Computed values

Pb₂ZrSnO₆ (P4/mmm)
functional: WC
calculated E_gap: 2.3 eV

RbFeF₄ (P4/mmm)
functional: DFT (r2SCAN)
atomic volume: 16 Å^3/atom
lab value: RbFeF4 (Pbcm): volume 15.10 Å³/atom (diffraction)

Li₄NH (I4₁/a)
functional: revPBE+D3(BJ)
hole effective mass m_h* harmonically averaged over directions: 2.545 m0

TaN (P6₃/mmc)
functional: DFT (PBE)
volumetric mass density: 14.84 g/cm^3
mean NN distance: 2.242 Å
length of lattice vector a: 2.918 Å
length of lattice vector c: 5.913 Å
average distance from the Ta site to its 6 nearest neighbors: 2.242 Å
lab value: a = 3.048, c = 4.918 Å (diffraction); TaN (hexagonal, P-62m): density 14.36 g/cm³ (theoretical density)